First-principles data

When Ga8 La1 Mn4 [I4/mmm, No. 139] is calculated with PET-OMat-S (machine-learned potential), the Voigt–Reuss–Hill shear modulus is 48.92 GPa, the Hill-averaged Young's modulus is 120.5 GPa, the elastic tensor component C11 is 147.8 GPa, the elastic tensor component C12 is 55.82 GPa, the elastic tensor component C13 is 26.32 GPa and the elastic tensor component C33 is 161.8 GPa.
We ran PET-OMat-S (machine-learned potential) on cubic BaPbO3 [Pm-3m] and found that its Voigt–Reuss–Hill shear modulus is 62.13 GPa, its Hill-averaged Young's modulus is 154.6 GPa, its elastic tensor component C11 is 201.4 GPa, its elastic tensor component C12 is 50.27 GPa, its elastic tensor component C44 is 54.50 GPa and its ν (Hill average) is 0.244.
Experimentally, HgTe (F-43m) has a shear modulus of 14.7 GPa, a Young's modulus of 39.4 GPa (290 K, Hill average from single-crystal stiffnesses), a Poisson's ratio of 0.344 (isotropic average of measured elastic constants) and a longitudinal speed of sound of 2.76 km/s (298 K). When HgTe [F-43m] is calculated with PET-MAD-S 1.6 (machine-learned potential), the Voigt–Reuss–Hill shear modulus is 8.86 GPa, the Hill-averaged Young's modulus is 24.67 GPa, the E − EWZ is -1.82 meV/atom, the ν (Hill average) is 0.391, the polycrystalline P-wave velocity is 2.548 km s⁻¹ and the polycrystalline transverse sound velocity is 1.076 km s⁻¹.
When HfC (B1 NaCl, Fm-3m) is measured, the shear modulus is 193 GPa. When HfC (Fm-3m) is measured, the Young's modulus is 464 GPa. When HfC (hafnium(IV) carbide) [P6_3/mmc, No. 194] is calculated with MACE-MPA-0 (machine-learned potential), the Voigt–Reuss–Hill shear modulus is 74.56 GPa, the Hill-averaged Young's modulus is 199.8 GPa and the energy relative to the rock-salt phase is 330.8 meV/atom.
When Cd2 Hg6 S7 Se1 [Cm, No. 8] is calculated with Stillinger-Weber (force field), the Voigt–Reuss–Hill shear modulus is 27.08 GPa, the Hill-averaged Young's modulus is 71.23 GPa, the ν (Hill average) is 0.315, the polycrystalline P-wave velocity is 3.768 km s⁻¹, the polycrystalline transverse sound velocity is 1.956 km s⁻¹ and the θD from elastic constants is 221.8 K.
When InGa5As6 [P3m1] is calculated with DFT-r2SCAN, the Voigt–Reuss–Hill shear modulus is 42.53 GPa, the Hill-averaged Young's modulus is 105.8 GPa, the elastic tensor component C11 is 129.7 GPa, the elastic tensor component C12 is 43.52 GPa and the elastic tensor component C13 is 28.59 GPa.
We ran SevenNet-0 (machine-learned potential) on Au1 Cr2 Ga1 O4 [C2/m, No. 12] (remark: not the ground state) and found that its Voigt–Reuss–Hill shear modulus is 45.15 GPa and its Hill-averaged Young's modulus is 119.5 GPa.
When LiInSe2 (lithium selenoindate) [P3m1, No. 156] is calculated with MACE-MPA-0 (machine-learned potential), the Voigt–Reuss–Hill shear modulus is 11.95 GPa, the Hill-averaged Young's modulus is 31.55 GPa, the elastic tensor component C11 is 54.09 GPa, the elastic tensor component C12 is 29.40 GPa, the elastic tensor component C13 is 13.43 GPa and the elastic tensor component C33 is 46.69 GPa.
We ran MACE-MPA-0 (machine-learned potential) on Bi2 Cu1 Mg1 Sr1 [P3m1, No. 156] and found that its Voigt–Reuss–Hill shear modulus is 6.20 GPa, its Hill-averaged Young's modulus is 17.68 GPa, its elastic tensor component C11 is 51.48 GPa, its elastic tensor component C12 is 32.17 GPa, its elastic tensor component C13 is 32.93 GPa and its elastic tensor component C33 is 56.34 GPa.
When C2 Ca3 Ge2 Hf3 [P-4m2, No. 115] is calculated with PET-MAD-S 1.6 (machine-learned potential), the Voigt–Reuss–Hill shear modulus is 61.48 GPa, the Hill-averaged Young's modulus is 151.3 GPa, the elastic tensor component C11 is 186.7 GPa, the elastic tensor component C12 is 47.59 GPa, the elastic tensor component C13 is 44.09 GPa and the elastic tensor component C33 is 197.5 GPa.
We ran DFT (LDA) on Al1 Ga2 N3 [P3m1, No. 156] and found that its Voigt–Reuss–Hill shear modulus is 116.6 GPa, its Hill-averaged Young's modulus is 294.2 GPa, its elastic tensor component C11 is 376.9 GPa, its elastic tensor component C12 is 140.4 GPa and its elastic tensor component C13 is 103.9 GPa.
We ran rigid-ion Morse (force field) on Ca1 O2 Zn1 [R-3m, No. 166] and found that its Voigt–Reuss–Hill shear modulus is 65.21 GPa, its Hill-averaged Young's modulus is 169.6 GPa, its elastic tensor component C11 is 203.5 GPa, its elastic tensor component C12 is 113.5 GPa, its elastic tensor component C13 is 95.78 GPa and its elastic tensor component C33 is 262.2 GPa.
When Li1 Ru2 W1 [Fm-3m, No. 225] is calculated with MACE-MPA-0 (machine-learned potential), the Voigt–Reuss–Hill shear modulus is 95.42 GPa, the Hill-averaged Young's modulus is 252.6 GPa, the elastic tensor component C11 is 363.3 GPa, the elastic tensor component C12 is 176.5 GPa, the elastic tensor component C44 is 96.81 GPa and the ν (Hill average) is 0.324.
We ran PET-OMat-S (machine-learned potential) on Ag1 Pb1 [Pm-3m, No. 221] and found that its Voigt–Reuss–Hill shear modulus is 5.78 GPa, its Hill-averaged Young's modulus is 16.65 GPa, its elastic tensor component C11 is 48.65 GPa, its elastic tensor component C12 is 45.64 GPa, its elastic tensor component C44 is 12.94 GPa and its ν (Hill average) is 0.441.
Experiment gives AlAs (F-43m) a shear modulus of 44 GPa and a Young's modulus of 116 GPa. We ran DFT-PBEsol on wurtzite AlAs [P63mc] and found that its Voigt–Reuss–Hill shear modulus is 37.86 GPa, its Hill-averaged Young's modulus is 96.70 GPa, its elastic tensor component C11 is 128.1 GPa, its elastic tensor component C12 is 50.62 GPa and its elastic tensor component C13 is 36.69 GPa.
We ran MACE-MPA-0 (machine-learned potential) on Cu2ZnSnO4 [I-4] and found that its Voigt–Reuss–Hill shear modulus is 15.82 GPa, its Hill-averaged Young's modulus is 45.17 GPa, its elastic tensor component C11 is 111.2 GPa, its elastic tensor component C12 is 98.78 GPa, its elastic tensor component C13 is 97.48 GPa and its elastic tensor component C33 is 129.7 GPa.